Simulation summary

1. Hf$_2$TiNbN$_4$ (space group P2/m): DFT (PBEsol) lowest optical phonon at the zone centre (negative if imaginary) 90.64 cm⁻¹
2. NbTi$_2$SiC$_4$ (space group P3m1): HISS calculated band gap 0.0 eV
3. Ni2Ga2Al (space group P-3m1): HSE06 hybrid DFT density of states within about 0.2 eV of the Fermi level 0.218 states/eV per atom
4. TiGe (space group Cmcm): r2SCAN+rVV10 density of states within about 0.4 eV of the Fermi level 0.469 states/eV per atom
5. InGa4PAs4 (space group R3m), -0.75% biaxial strain in the (0001) plane: r2SCAN+D4 volume 23 Å³ per atom
6. ScAgSeTe (space group R-3m), at 0.5 GPa: DFT-LDA volume 23 Å³ per atom
7. WCrMo (space group Fmm2): DFT (PBEsol) volume 14 Å³ per atom
8. FeRh$_4$Ge$_3$ (space group P4/mmm): DFT (PBEsol) lowest optical phonon at the zone centre (negative if imaginary) 44.44 cm⁻¹
9. AgAl$_3$P$_2$Se$_2$ (space group P$\bar{4}$m2): vdW-DF3-opt1 electron effective mass 0.40 electron masses
10. CuBS$_2$ (space group I$\bar{4}$2d), +2% (110) biaxial strain: DFT (PBEsol) (remark: without LO-TO splitting) highest zone-center phonon 646 cm⁻¹
11. TiAs$_2$S$_6$ (space group R3): r2SCAN+D3(BJ)-ATM volume 24 Å³ per atom
12. Sr$_2$PdPtAs$_2$ (space group Pc): DFT-LDA density of states within about 0.4 eV of the Fermi level 0.424 states/eV per atom
13. Ge$_2$Bi$_2$S$_5$ (space group P$\bar{3}$m1): rVV10 electron effective mass 0.22 electron masses
14. YTi$_2$InC (space group P4/mmm): DFT (PBEsol) bulk modulus 124 GPa
15. PtPd$_2$Cd (space group Cmmm): DFT (PBEsol) density of states within about 0.4 eV of the Fermi level 0.832 states/eV per atom
16. NbMo2C2 (space group R-3m): r2SCAN meta-GGA formation energy -0.3 eV per atom
17. BeCdZn$_2$O$_4$ (space group R3m): HSE06 hybrid DFT calculated band gap 1.9 eV
18. Ca2PtAu3 (space group R-3m), on the lattice of Ca2PtNi3: HSE06 hybrid DFT density of states within about 0.2 eV of the Fermi level 0.390 states/eV per atom
19. Be$_2$Hg$_2$ZnS$_5$ (space group I$\bar{4}$m2), -2.4% axial strain in the [110] direction: DFT (PBEsol) lowest optical phonon at the zone centre (negative if imaginary) 22.56 cm⁻¹
20. zinc-blende CdS (space group F$\bar{4}$3m), shear strain of +3% between the [110] and [001] directions: evGW@r2SCAN calculated band gap 2.4 eV; vs measured: unstrained CdS (sphalerite, F-43m): band gap 2.42 eV (298 K)
21. A15 Ta$_3$Au (space group Pm$\bar{3}$n), +0.5% axial strain in the [001] direction: MACE-MPA-0 (machine-learned potential) volume 17 Å³ per atom; vs measured: unstrained Ta3Au (Pm-3n): volume 17.78 Å³/atom (diffraction)
22. C11b Zr$_2$Pd, shear strain of +3% between the [110] and [001] directions: HSE06 hybrid DFT (remark: without LO-TO splitting) highest zone-center phonon 237 cm⁻¹
23. GaAlB2P4 (space group Cm): PET-MAD-S 1.6 (machine-learned potential) (remark: without LO-TO splitting) highest zone-center phonon 708 cm⁻¹
24. Sr2AgAu4Sb3 (space group P-4m2): optB88-vdW (remark: doubtful: it includes the strain energy of another functional's geometry) formation energy -0.5 eV per atom